crystal & space group & case & theory & result & experiment \\
\hline
BaPd$_3$P$_2$(10$\bar{1}$) surface & C2/m, monoclinic & - & r²SCAN & surface formation energy 0.89 J m⁻² & - \\
CuMn$_2$O$_6$ & P$\bar{3}$1m, trigonal & - & r2SCAN+U & shear modulus 77 GPa; modulus of elasticity 199 GPa & - \\
chlorine pentafluoride & Cmc2$_1$, orthorhombic & - & HSE & calculated E$_g$^dir 5.33 eV & - \\
YAl$_3$N$_4$ & P$\bar{4}$3m, cubic & - & r²SCAN & net spin moment 0.00 μB/atom & - \\
ordered CdTe$_{0.2}$Se$_{0.8}$ & P3m1, trigonal & - & r2SCAN+rVV10 & shear modulus 14 GPa; modulus of elasticity 37.7 GPa & - \\
BaTa2O6 & Pbam & start: r²SCAN & derived from DFT (r2SCAN) & r²SCAN bandgap before the G₀W₀ correction 3.47 eV & - \\
ZnIn$_2$SnO$_6$ & R3, rhombohedral & - & HSE & calculated E$_g$^dir 3.02 eV & - \\
C15 RbBi$_2$ & - & - & r²SCAN & calculated bandgap 0.00 eV & band gap = 0 eV (a metal, no gap) \\